compound; space group; case; measured; method; result
Ba2Cu7(AsO4)6; P-1; -; -; r2SCAN+U with independent particles and r2SCAN+U's gap, at long wavelengths; "static birefringence Δn (IPA) 0.096; independent-particle refractive index in the long-wavelength limit 1.98"
alpha-quartz BeF2(20-21) surface; -; -; -; r2SCAN+U; surface energy γ 0.82 J m⁻²
calcium dysprosium scandium selenide (CaDyScSe4); Pnma; -; -; DFT (r2SCAN); "αV/3 at room temperature (r2SCAN, full QHA) 13.1 ×10⁻⁶ K⁻¹; fraction of the positive contribution to thermal expansion canceled by modes with negative Grüneisen parameters at room temperature (r2SCAN) 0.00 %"
gallium vanadium fluoride (GaVF6); R-3; -; -; r2SCAN+rVV10, at 300 K with vibrations; equilibrium volume at room temperature (r2SCAN + phonons) 11.79 Å³ per atom
orthorhombic Sr2Si; -; -; -; DFT (r2SCAN); "EPC constant λ at an n-type doping level of 0.1 electrons/atom (r2SCAN) 0.44; α²F-weighted log-average phonon energy from r2SCAN with 0.1 excess electrons per atom 9.5 meV; superconducting critical temperature Tc at an electron doping of 0.1 per atom (anisotropic theory, r2SCAN) 0.8 K; r2SCAN superconducting transition temperature at a doping of 0.1 electrons per atom 0.7 K"
Mg3In2S6; R3; -; -; DFT (r2SCAN); "mass density 3.01 g/cm^3; E_hull (compound itself excluded from the hull) 55 meV per atom; atomization energy per atom 3.73 eV per atom"
Y4NiS3; P2/c; -; -; DFT (r2SCAN); enthalpy of formation -1.79 eV per atom
nickel tin arsenide (Ni4SnAs3); P-6m2; -; -; r2SCAN, with independent particles; "optical constant k of the film at 248 nm 2.65; optical constant n of the film at a wavelength of 248 nm 1.63"
thallium titanium oxide (Tl2TiO3); Pnma; -; -; DFT (r2SCAN); "mass density 7.22 g/cm^3; E_hull (compound itself excluded from the hull) -49 meV per atom; atomization energy per atom 4.97 eV per atom"
zinc manganese aluminum selenide (ZnMnAl4Se8); P-4; -; -; Boltzmann equation in r2SCAN+rVV10; "fraction of the phonon thermal conductivity carried by interband tunneling at room temperature (r2SCAN BTE) 1.29 %; r2SCAN Boltzmann-equation mean phonon linewidth relative to frequency at room temperature 0.79 %"
Li2PbGeS4; I-42m; -; -; perturbation theory (r2SCAN); ε∞ (AMSET input) 6.8
FeCo4Ga intermetallic; C2/m; -; -; r2SCAN+DMFT at 600 K with a fixed double counting, paramagnetic, with an assumed rate for phonons; "dc resistivity ρ at T = 600 K (DMFT) 105 uOhm cm; Seebeck coefficient S of the paramagnetic phase at T = 600 K from DMFT -5 uV/K"
silver magnesium selenide (AgMg3Se4); Pm-3m; -; -; r2SCAN+rVV10; atomic volume 20.3 Å³ per atom
bismuth indium selenide (BiInSe3); R3m; -; -; HSE06, with r2SCAN's spin-orbit correction; computed photodiode Eg 0.70 eV
Zr3SiO8; I-42m; -; -; r2SCAN+rVV10; atomic volume 10.7 Å³ per atom
In4As3P; P-43m; -; -; r2SCAN+rVV10; "r2SCAN-BTE κl ∥ a at room temperature 29.28 W/mK; r2SCAN lattice thermal conductivity κL in the b direction at room temperature from the phonon Boltzmann equation 29.28 W/mK; κph ∥ c (300 K, BTE, r2SCAN) 29.28 W/mK; phonon mean free path at 50% cumulative lattice thermal conductivity at room temperature (BTE, r2SCAN) 713.0 nm; directionally averaged lattice thermal conductivity κl at room temperature for a monoisotopic composition (Peierls–Boltzmann equation, r2SCAN) 29.34 W/mK; Γ_4ph/Γ_total of heat-carrying phonons at room temperature (r2SCAN, BTE) 33.3 %"
Ga3SiCN3; Pm; -; -; hybrid DFT (HSE06); computed band-gap energy 3.89 eV
dysprosium titanium oxide (Dy2Ti2O7); Fd-3m; -; -; DFT (r2SCAN); enthalpy of formation -3.67 eV per atom
CuMnPO4; Cmcm; -; -; r2SCAN+U; total magnetic moment per atom 0.00 μB per atom
BaSb2O6; P-31m; -; -; DFT (r2SCAN); "r2SCAN-BTE κl ∥ a at room temperature 10.60 W/mK; r2SCAN lattice thermal conductivity κL in the b direction at room temperature from the phonon Boltzmann equation 10.60 W/mK; κph ∥ c (300 K, BTE, r2SCAN) 3.93 W/mK; phonon mean free path at 50% cumulative lattice thermal conductivity at room temperature (BTE, r2SCAN) 24.5 nm; directionally averaged lattice thermal conductivity κl at room temperature for a monoisotopic composition (Peierls–Boltzmann equation, r2SCAN) 8.44 W/mK; Γ_4ph/Γ_total of heat-carrying phonons at room temperature (r2SCAN, BTE) 6.7 %"
copper mercury gallium sulfide (CuHg2GaS4); I-42m; -; -; r2SCAN+rVV10; enthalpy of formation -0.44 eV per atom
potassium copper vanadium sulfide (K2CuVS4); Fddd; -; -; HSE06 with spin-orbit coupling where it matters, at 300 K; "m*_DOS,h (HSE06) 4.36 m₀; electron density-of-states effective mass (HSE06) 4.58 m₀"
hexagonal GaTe; P6_3/mmc; -; "GaTe (P63/mmc): smallest direct gap = 1.45 eV (film, optical transmission); GaTe (monoclinic, C2/m): density = 5.44 g/cm³"; HSE06+D3; "computed minimum direct energy gap 1.46 eV; mass density 5.69 g/cm^3; E_hull (compound itself excluded from the hull) 7 meV per atom"
lithium gallium sulfide (LiGaS2); Pna2_1; (010) slab; -; DFT (r2SCAN); ionisation energy 6.62 eV